First-principles data

crystal; space group; case; functional; remark; result; measured
Ca₃Y(100) surface; P4/nmm; slab thickness = 9.4 Å; r2SCAN meta-GGA; -; "average distance from each atom to its closest neighbor 3.676 Å; distance between the top and bottom atomic planes of the slab 7.913 Å; shortest interatomic distance 3.361 Å"; -
MgCdSSe(110) surface; Pmn2₁; slab thickness = 10.8 Å; SevenNet-l3i5 (machine-learned potential); -; specific surface energy 0.35 J/m²; -
Ba₂SrTaO₆; P2₁/c; K on the Sr site (KSr), substitution level 1/4; HSE06 hybrid DFT; doubtful: it includes the strain energy of another functional's geometry; energy of substitution 5.60 eV; -
Ta2VO6; P42/mnm; Zr substituting for Ta, 1 in 8; r2SCAN meta-GGA; not the ground state; "cell length a 4.762 Å; cell length c 9.173 Å; average of the 6 shortest interatomic distances from the doping site 2.089 Å; volumetric strain based on volume per atom 0.273 %"; -
MoAl₁₂; Im3̄; Nb on the Al site (NbAl), substitution level 1/48; HSE06 hybrid DFT; -; energy of substitution 0.46 eV; -
Pt9CuSn2; P4/mmm; Ag substituting for Pt (site 4 of 4), 1 in 18; SG4; -; density of states within about 0.4 eV of the Fermi energy 0.710 states/eV per atom; -
ThOPo; P4/nmm; 2D sheet, 1 layer thick; r2SCAN+D3(BJ); -; valence band maximum below the vacuum level 5.32 eV; -
Ti₄O₅; I4/m; C on the O site (CO) (5-fold site), 5% C doping; DFT-LDA; -; density of states within about 0.4 eV of the Fermi energy 0.415 states/eV per atom; -
Mn₂Al₅; R3̄m; Cr on the Mn site (CrMn), substitution level 1/8; mTASK; -; density of states within about 0.4 eV of the Fermi energy 0.425 states/eV per atom; -
RhNiCu₂(112̄0) surface; R3̄m; slab thickness = 7.7 Å; HSE06 hybrid DFT; doubtful; E_vac − E_F 4.20 eV; -
PbSnSSe(101̄0) surface; R3̄m; slab thickness = 3.6 Å; HSE06 hybrid DFT; -; valence band maximum below the vacuum level 4.93 eV; -
Pd₃Ge; I4/mcm; Ag on the Pd site (AgPd) (13-fold site), substitution level 1/24; DFT (PBEsol); -; energy of substitution 0.70 eV; -
Mg₃Y₃Au₂Cu; P31m; neutral vacancy on the Au sublattice (VAu), simulation box of 27 atoms; r2SCAN meta-GGA; -; density of states within about 0.4 eV of the Fermi energy 0.725 states/eV per atom; -
TiSn₄Se₁₀; C2/m; -; DFT-LDA; -; theoretical band gap 0.00 eV; -
InGa₂AlSe₄; P3m1; Pb on the Al site (PbAl) (next to 1 In and 3 Se), substitution level 1/6; HSE06+D3(BJ); -; "theoretical widest gap in the density of states around E_F 0.370 eV; theoretical highest occupied to lowest unoccupied eigenvalue gap 0.243 eV; total magnetic moment per cell 1 μB; maximum atom-resolved spin moment 0.125 μB"; -
Mg₂Sc₃Ni₂; -; (110) thin film, approximately 11 Å thick, indexed in the ordered unit cell, with In on the outermost Mg sites; DFT (PBEsol); -; theoretical band gap 0.00 eV; -
Zr₂N₂O; I4/mmm; -; DFT-LDA; doubtful: it includes the strain energy of another functional's geometry; formation energy -2.60 eV atom⁻¹; -
Y₂HfN₃; P3̄m1; -; DFT (PBEsol); -; lowest ω_opt(Γ) (< 0 if imaginary) 109.1 cm^-1; -
LaYCu₂S₂Te₂; Pc; -; optB88-vdW; -; directionally averaged hole effective mass (harmonic mean) 0.334 mₑ; -
V₅Cu(010) surface; Cmmm; slab thickness = 18.0 Å; r2SCAN meta-GGA; -; "average distance from each atom to its closest neighbor 2.477 Å; distance between the top and bottom atomic planes of the slab 16.02 Å; shortest interatomic distance 2.408 Å"; -
AlBN₂; R3m; -; r2SCAN meta-GGA; -; cell volume per atom 8.2 Å3/atom; -
Ga₂Al₅PAs₆; Cm; neutral vacancy on the Al sublattice (VAl) (site 4 of 5), simulation box of 28 atoms; optB86b-vdW; doubtful; "total magnetic moment per cell 0.330 μB; maximum atom-resolved spin moment 0.056 μB"; -
Cd₂HgSe₂Te(010) surface; Cm; slab thickness = 6.6 Å; SG4; doubtful: it includes the strain energy of another functional's geometry; specific surface energy 0.24 J/m²; -
SrFeO₆I(112̄0) surface; P312; slab thickness = 10.4 Å; BLYP; not the ground state; maximum atom-resolved spin moment 2.989 μB; -
Zr2TaSiC4; P3m1; Ga substituting for Si, 1 in 4; AM05; -; density of states within about 0.4 eV of the Fermi energy 0.295 states/eV per atom; -
AgSbS₂(100) surface; Pnma; slab thickness = 6.2 Å; HSE06 hybrid DFT; -; theoretical smallest direct gap 0.938 eV; bulk AgSbS2 (miargyrite, monoclinic, Cc): band gap 1.72 eV (powder, diffuse reflectance spectroscopy)
Heusler ZrNi2In; Fm-3m; (110) surface, 4.4 Å film; r2SCAN meta-GGA; -; "average distance from each atom to its closest neighbor 2.532 Å; distance between the top and bottom atomic planes of the slab 2.545 Å; shortest interatomic distance 2.485 Å"; -
LaCo₂SiN; Cmcm; -; HSE06 hybrid DFT; doubtful; cell volume per atom 14.6 Å3/atom; -
ordered Hf₀.₂₅Zr₀.₇₅Bi; Pmmn; neutral Zr-on-Hf antisite (ZrHf), simulation box of 32 atoms; r2SCAN meta-GGA; -; density of states within about 0.4 eV of the Fermi energy 0.549 states/eV per atom; -
CoNiAl₆(112̄0) surface; R3m; slab thickness = 5.5 Å; r2SCAN+rVV10; doubtful: it includes the strain energy of another functional's geometry; specific surface energy 1.40 J/m²; -
MgLa2Ir3Ge4; C222; Pb substituting for Ge (site 1 of 3), 1 in 12; r2SCAN+SOC; doubtful: it includes the strain energy of another functional's geometry; energy of substitution 1.74 eV; -
HfCu₄Zn; F4̄3m; neutral Hf-on-Cu antisite (HfCu), simulation box of 24 atoms; r2SCAN+SOC; -; density of states within about 0.4 eV of the Fermi energy 0.415 states/eV per atom; -